DFT results

rock-salt titanium mononitride (Fm-3m, cubic), pressure: 3 GPa by DFT (PBE) -> volume 10 Å³/atom; vs measured: TiN (Fm-3m) at ambient pressure: volume = 9.51 Å³/atom (diffraction)
zinc-blende AlP (F-43m), +2% uniaxial strain along [001], other dimensions held by HSE06@PBE -> computed smallest direct gap 3.926 eV; vs measured: unstrained AlP (zincblende, F-43m): smallest direct gap = 3.62 eV (300 K, excitonic gap, photoluminescence)
niningerite (magnesium sulphide), pressure: 5 GPa by DFT (PBE) -> computed smallest direct gap 4.212 eV
CNbTi (R3m, rhombohedral) by PET-MAD-S 1.6 (machine-learned potential) -> shear modulus (Hill average) 33.23 GPa, Young's modulus (Hill average) 93.36 GPa, elastic constant C11 299.7 GPa, elastic constant C12 93.94 GPa, elastic constant C13 100.9 GPa, elastic constant C33 279.7 GPa
half-Heusler CoNbSb by PET-OMAD-S (machine-learned potential) -> shear modulus (Hill average) 47.09 GPa, Young's modulus (Hill average) 128.2 GPa, elastic constant C11 245.3 GPa, elastic constant C12 108.7 GPa, elastic constant C44 36.58 GPa, Poisson's ratio (Hill average) 0.361
cadmium(II) fluoride (P42/mnm, tetragonal) by DFT (PBEsol) -> density 5.430 g/cm³, mean distance to the nearest neighbour 2.222 Å, lattice constant a 5.118 Å, lattice constant c 3.512 Å, mean distance from the Cd site to its 6 nearest neighbours 2.237 Å; vs measured: CdF2 (fluorite, Fm-3m): density = 6.34 g/cm³ (single crystal, 297.65 K)
zinc-blende ZnSe (F-43m, cubic), pressure: 1.5 GPa by GW (G₀W₀@PBEsol) -> computed smallest direct gap 2.444 eV; vs measured: ZnSe (F-43m) at ambient pressure: band gap = 2.58 eV (298 K, direct)
Ba2OSe (P4/mmm, tetragonal) by DFT (PBEsol) -> volume 29 Å³/atom
cubic aluminum antimonide, uniaxial [001] strain of +3%, laterally clamped by DFT (PBEsol) -> mean distance to the nearest neighbour 2.692 Å, shortest distance from Al to its first shell of neighbours 2.692 Å, longest distance from Al to its first shell of neighbours 2.692 Å
CdZnTe2 (P-4m2) by r2SCAN+SOC (remark: doubtful: it includes the strain energy of another functional's geometry) -> energy of formation -0.5 eV/atom
Cd2STe (P3m1, trigonal) by PBE0 -> computed band gap 1.4 eV
half-Heusler NiSbSc by DFT (PBEsol) -> lattice constant a 6.036 Å, density 6.809 g/cm³, mean distance to the nearest neighbour 2.614 Å, shortest distance from Ni to its first shell of neighbours 2.614 Å, longest distance from Ni to its first shell of neighbours 2.614 Å; vs measured: a = 6.065 Å (MgAgAs type (half-Heusler))
CPZr2 (P-3m1, trigonal) by DFT (PBEsol) -> bulk modulus 176 GPa
L12 Ag3Mg by BLYP (remark: doubtful) -> density of states within about 0.2 eV of the Fermi level 0.295 states/eV per atom
half-Heusler lithium magnesium nitride by r2SCAN+D3(BJ) -> computed smallest direct gap 3.195 eV; vs measured: LiMgN (alloy, Fm-3m): band gap = 3.2 eV (photoacoustic spectroscopy)
Cs2NaInF6 (Fm-3m) by DFT-LDA -> volume 16 Å³/atom; vs measured: volume = 17.65 Å³/atom (diffraction)